r²SCAN predicts that gallium tantalate (Imm2) has a mean atomic volume of 10.9 Å³ per atom.
PET-OMAD-S (machine-learned potential) predicts that titanium nickel sulfide (Ti₃NiS₆) (R3̄) (-3% [11̄00] uniaxial strain) has a mean atomic volume of 15.8 Å³ per atom. When unstrained Ti3NiS6 (R-3) is measured, the volume is 16.95 Å³/atom (diffraction).
PBEsol predicts that lanthanum palladium gallium silicide (La₂Pd₄Ga₃Si) (P4̄m2) has a mean atomic volume of 18.8 Å³ per atom.
HSE06 predicts that scandium rhodium zinc germanide (Sc₂Rh₄ZnGe) (R3̄m) has a mean atomic volume of 14.7 Å³ per atom.
MACE-MPA-0 (machine-learned potential) gives strontium gallium tantalum selenide (SrGaTaSe₅) (C2/c) a mean atomic volume of 27.5 Å³ per atom.
rVV10 predicts that C₆H₁₄O₅ (C2) (pressurized to 4.5 GPa) has a mean atomic volume of 6.6 Å³ per atom. In the lab, C6H14O5 (C2) at ambient pressure shows a volume of 7.92 Å³/atom (296 K, diffraction).
r²SCAN predicts that Ti₂RuNiBi₂ intermetallic (I4̄2d) (-0.8% biaxial strain parallel to (001)) has a mean atomic volume of 19.2 Å³ per atom.
LDA gives Cd₄SeTeS₂ (Amm2) (-1.6% biaxial strain parallel to (100)) a mean atomic volume of 26.9 Å³ per atom.
TM predicts that hcp cobalt (-0.8% [11̄00] uniaxial strain) has a mean atomic volume of 10.4 Å³ per atom. When unstrained Co (P63/mmc) is measured, the volume is 11.08 Å³/atom (diffraction).
PET-MAD-S 1.6 (machine-learned potential) gives Ag₅Sn₂ intermetallic (P1̄) a mean atomic volume of 19.4 Å³ per atom.
GFN1-xTB (tight binding) gives GaAlPAs (P3m1) (-1.5% biaxial strain parallel to (0001)) a mean atomic volume of 21.8 Å³ per atom.
HSE06+D3(BJ) gives C₂₆H₂₆Br₂N₂Se₃ (P1̄) (remark: doubtful: the cell isn't fully relaxed) a mean atomic volume of 10.9 Å³ per atom.
r²SCAN gives ordered InP₀.₄As₀.₆ (I4̄m2) (-0.8% biaxial strain parallel to (110)) a mean atomic volume of 27.2 Å³ per atom.
r2SCAN+D3(BJ) predicts that HfSnS2Se2 (P-3m1) has a mean atomic volume of 24.1 Å³ per atom.
LDA gives calcium disulfide (C2/c) a mean atomic volume of 20.7 Å³ per atom.
r²SCAN predicts that strontium iron selenide (SrFe₂Se₆) (P3̄1m) (pressurized to 0.5 GPa) (remark: doubtful) has a mean atomic volume of 24.2 Å³ per atom.
PET-MAD-S 1.6 (machine-learned potential) gives brannerite-type zinc metavanadate (C2/m) (-1.5% biaxial strain parallel to (010)) a mean atomic volume of 10.8 Å³ per atom. Experiment gives unstrained ZnV2O6 (C2) a volume of 11.07 Å³/atom (diffraction).
HSE06 predicts that zirconium tantalum platinum germanide (ZrTa₃Pt₂Ge₄) (Cm) (+1% [001] uniaxial strain) has a mean atomic volume of 16.8 Å³ per atom.
GFN1-xTB (tight binding) gives ordered Si₀.₅Sn₀.₅ (P4₁22) a mean atomic volume of 26.8 Å³ per atom.
r²SCAN predicts that Tl2RuCl2Br4 (C2/m) (-1.5% biaxial strain in the (010) plane) has a mean atomic volume of 28.7 Å³ per atom.
PBEsol predicts that Co2B (I4/mcm) (at 2.5 GPa) has a mean atomic volume of 8.3 Å³ per atom. As measured, Co2B (I4/mcm) at ambient pressure has a volume of 8.85 Å³/atom (diffraction).
r²SCAN gives V3Ag (Pm-3m) a mean atomic volume of 14.3 Å³ per atom.
PET-OMAD-S (machine-learned potential) gives Ag₂ZnSiSSe₃ (Cm) (+1.2% biaxial strain parallel to (001)) a mean atomic volume of 22.9 Å³ per atom.
HSE06+D3 predicts that antimony(III) oxide (C2/m) has a mean atomic volume of 15.8 Å³ per atom. In experiments on Sb2O3 (Fd-3m), the volume is 17.17 Å³/atom (diffraction).
PBEsol gives rhodium silver germanide (Rh₂AgGe) (Fm3̄m) a mean atomic volume of 14.3 Å³ per atom.
PET-OMat-S (machine-learned potential) gives MnAu₆Ag₂ intermetallic (C2/m) a mean atomic volume of 17.6 Å³ per atom.
vdW-DF2 predicts that vanadium nickel arsenide (VNi₅As) (P4/mmm) has a mean atomic volume of 13.4 Å³ per atom.
PET-OMat-S (machine-learned potential) gives stannite Cu2ZnGeS4 (I-42m) a mean atomic volume of 19.0 Å³ per atom.
PET-OMat-S (machine-learned potential) gives Pd₂NiSn₄ intermetallic (R3̄m) (+4.5% [11̄00] uniaxial strain) a mean atomic volume of 21.0 Å³ per atom.
MACE-MPA-0 (machine-learned potential) predicts that orthorhombic cesium lead tribromide (-1.6% [010] uniaxial strain) has a mean atomic volume of 40.7 Å³ per atom. In the lab, unstrained CsPbBr3 (Pnma) shows a volume of 39.66 Å³/atom (293 K, diffraction).
MACE-MPA-0 (machine-learned potential) gives TaMoFe₄ intermetallic (P3̄m1) (+2.4% biaxial strain parallel to (0001)) a mean atomic volume of 13.1 Å³ per atom.
rVV10 gives C₁₇H₁₃F₃O₅S (P1̄) (pressurized to 2 GPa) a mean atomic volume of 9.1 Å³ per atom. Experiment gives C17H13F3O5S (P-1) at ambient pressure a volume of 10.85 Å³/atom (273 K, diffraction).